Calculated properties

the ScCo2P2 (114) surface (I4/mmm) was studied in DFT (r2SCAN), where its work function equals 4.0 eV. Within DFT (r2SCAN), the Ti3MoC4 (10-12) surface (P63/mmc) is found to have a work function of 3.9 eV. The (351) surface of Tb5Ag2Sb (Fmmm) was studied in r2SCAN+rVV10, where its work function equals 3.3 eV. Within DFT (r2SCAN), the LaTi3TaN5 (001) surface (Pmmn) is found to have a work function of 1.7 eV. the body-centered cubic Au (111) surface was studied in DFT (r2SCAN), where its work function equals 5.1 eV. Measurements on Au (fcc, Fm-3m) find a work function of 5.26 eV (single crystal, (111) face). The (10-12) surface of PtTl (P6/mmm) was studied in DFT (r2SCAN), where its work function equals 4.2 eV. the Fe3Ga2 (0001) surface (R-3m) was studied in DFT (r2SCAN), where its work function equals 4.6 eV. Within DFT (r2SCAN), the Mg2Zr3N5 (010) surface (C2/m) is found to have a work function of 2.3 eV. Within DFT (r2SCAN), the V6Ni16Si7 (100) surface (Fm-3m) is found to have a work function of 4.9 eV. the SrNb3O6 (0001) surface (P63/mcm) was studied in DFT (r2SCAN), where its work function equals 1.6 eV. the Zr2Si (111) surface (I4/mcm) was studied in DFT (r2SCAN), where its work function equals 3.7 eV. Within DFT (r2SCAN), the PaV2Si2C (112) surface (I4/mmm) is found to have a work function of 4.1 eV. The (331) surface of C15 HfW2 (Fd-3m) was studied in DFT (r2SCAN), where its work function equals 3.8 eV. the CaYGa4 (10-12) surface (P6/mmm) was studied in DFT (r2SCAN), where its work function equals 3.9 eV. Within DFT (r2SCAN), the ScPt2 (114) surface (I41/amd) is found to have a work function of 4.2 eV. Within DFT (r2SCAN), the ZrNi4Zn (110) surface (F-43m) (spin-unpolarized) is found to have a work function of 4.2 eV. The (0001) surface of Ti2SnB3 (P-3m1) was studied in DFT (r2SCAN), where its work function equals 4.8 eV. Within DFT (LDA), the Ni4Al3Ge (211) surface (Im-3m) (spin-unpolarized) is found to have a work function of 4.8 eV. Within DFT (r2SCAN), the fcc Fe23B6 (100) surface is found to have a work function of 4.4 eV. Within DFT (r2SCAN), the (11-20) surface of C40 TiSi2 (P6222) is found to have a work function of 3.8 eV. Experiment gives TiSi2 (Fddd) a work function of 4.53 eV (photoemission in ultrahigh vacuum). the Bi2S (0001) surface (P-3m1) was studied in DFT (r2SCAN), where its work function equals 5.3 eV. the FeCo2Pt6 (0001) surface (P-31m) was studied in DFT (r2SCAN), where its work function equals 5.0 eV. The (221) surface of CsCl-type RhIn (Pm-3m) was studied in DFT-PBEsol, where its work function equals 4.5 eV. The (110) surface of LiNiSb (F-43m) (no spin) was studied in r2SCAN+rVV10, where its work function equals 4.2 eV.